Calculated properties

Task: estimate the PBEsol result for iron substituting for zinc in zinc(II) oxide (ZnO) (I4/mmm, #139) (-0.8% equibiaxial strain parallel to (001), Fe doping level 25%).
Answer: lattice parameter a 2.998 angstrom, unit-cell parameter c 4.357 angstrom, mean distance between the dopant and its 6 nearest neighbours 2.147 angstrom and relative change in mean atomic volume 0.968 %

Q: What does PBE give for a neutral aluminum monovacancy in Al2LuO6Y (Imm2, #44) (supercell size: 40 atoms)?
A: The total magnetic moment per cell is 3 μB and the largest atomic spin magnetic moment is 0.392 μB.

Q: What does LAK give for a two-dimensional crystal of Pt2S2SnTe4?
A: The formation enthalpy is -0.32 eV atom⁻¹.

Q: What does r²SCAN give for Al3SiSnY2 (010) (Cm, #8) (4.1-Å-thick slab)?
A: The work function is 4.23 eV.

Q: What does PBEsol give for alpha-tungsten diphosphide?
A: The lattice parameter a is 8.467 angstrom, the cell parameter along the b axis is 3.151 angstrom, the unit-cell parameter c is 7.454 angstrom, the mass density is 9.407 g/cm³, the mean nearest-neighbor separation is 2.381 angstrom and the conventional unit cell angle β is 119.2 deg.
Measurements on WP2 (C2/m) find a = 8.49, b = 3.162, c = 7.456 Å (alpha, monoclinic OsGe2-type, single crystal, single-crystal X-ray diffraction, on the paper's own axes) and a density of 9.3 g/cm³ (α).

Q: What does HSE06@PBE give for Hf2N2O (101) (I4/mmm, #139) (11.2-Å-thick slab)?
A: The ionization potential (IP) is 5.75 eV.

Q: What does PBEsol give for monoclinic HfO2 (P21/c)?
A: The lattice parameter a is 5.078 angstrom, the cell parameter along the b axis is 5.157 angstrom and the unit-cell parameter c is 5.246 angstrom.
Experiment gives it a = 5.116, b = 5.172, c = 5.295 Å (on the paper's own axes).

Task: estimate the r²SCAN result for antimony substituting for silicon (next to 5 Pd and 4 Pt) in Pd4Pt2Si3 (Amm2, #38) (8.33% Sb doping).
Answer: density of states within about 0.4 eV of the Fermi energy 0.181 states/eV per atom

Q: What does LDA give for a (010) film of InSb (about 9 Å thick, with As for the outermost Sb)?
A: The computed energy gap is 0.00 eV.

Q: What does r²SCAN give for a (100) slab of vanadium(IV) oxide (VO2) (~11 Å thick, outermost O replaced by Se)?
A: The work function is 5.42 eV.

Task: estimate the PBE result for oxygen substituting for nitrogen (site 2 of 4) in Hf6N7Nb (R-3m, #166) (4.76% O doping) (remark: doubtful: the average over energy may be far from the value at the Fermi level itself, and can even change the other way).
Answer: density of states within about 0.4 eV of the Fermi energy 0.312 states/eV per atom

Q: What does r²SCAN give for AlAsGaN (11-20) (P3m1, #156) (7.2-Å-thick slab)?
A: The ionization potential (IP) is 5.22 eV.

Task: estimate the GFN1-xTB (tight binding) result for a neutral germanium-on-silicon antisite defect in CGe2Si (P-4m2, #115) (supercell size: 32 atoms).
Answer: density of states within about 0.4 eV of the Fermi energy 0.120 states/eV per atom

Task: estimate the PBE+D3(BJ) result for the (110) surface of orthorhombic Sr2Ge (Pnma) (4.4 Å film).
Answer: work function 1.04 eV

Task: estimate the SevenNet-0 (machine-learned potential) result for MgO6Sn2Zn (Pmc2_1, #26).
Answer: formation enthalpy -1.79 eV atom⁻¹

Task: estimate the LDA result for Sb substituting for Te in Hf2SSe2Te (P3m1) (1 in 4) (remark: doubtful: the average over energy may be far from the value at the Fermi level itself, and can even change the other way).
Answer: density of states within about 0.4 eV of the Fermi energy 0.239 states/eV per atom

Task: estimate the HSE06 result for a (11-20) film of Sr2NF (about 8 Å thick ({110} on the underlying cubic axes), with Cl for the outermost F).
Answer: computed energy gap 1.41 eV

Task: estimate the PBE result for a neutral hafnium monovacancy in BaHf2O6Sr (Cmmm, #65) (supercell size: 30 atoms, reference: pure elements).
Answer: defect formation energy 16.22 eV

Q: What does PBE give for BiLiS2 (R-3m, #166)?
A: The average volume per atom is 21.8 Å^3/atom.

Q: What does PBEsol give for Li2CoNiO4 (Imma)?
A: The lattice parameter a is 5.606 angstrom, the cell parameter along the b axis is 5.634 angstrom and the unit-cell parameter c is 8.189 angstrom.

Q: What does MACE-MPA-0 (machine-learned potential) give for Al3GaMg3O12Zn3 (Cm, #8)?
A: The modulus of rigidity (Hill average) is 50.63 GPa, the VRH Young's modulus is 137.0 GPa, the maximum phonon frequency at Γ (simulation cell) is 739.4 cm^-1, the energy of mixing ΔE_mix (reference states: Zn6GaAl3O12 and Mg6GaAl3O12, both in space group Cm) is -9.981 meV/atom, the Poisson's ratio (Hill) is 0.353 and the longitudinal sound speed in the polycrystalline material is 7.294 km/s.

Q: What does MACE-MPA-0 (machine-learned potential) give for a neutral copper monovacancy (site 1 of 2) in orthorhombic Ba2Cu3O7Y (supercell size: 26 atoms, reference: pure elements)?
A: The defect formation energy is 1.15 eV.

Q: What does PBEsol give for MnP-type palladium monosilicide (Pnma, #62)?
A: The density of states within about 0.4 eV of the Fermi energy is 0.285 states/eV per atom.

Task: estimate the PBEsol result for a neutral cobalt-on-hafnium antisite defect in Co2Hf (Fd-3m, #227) (supercell size: 24 atoms) (remark: doubtful).
Answer: spin polarization near E_F -42.26 %, total magnetic moment per cell 13.83 μB and largest atomic spin magnetic moment 1.237 μB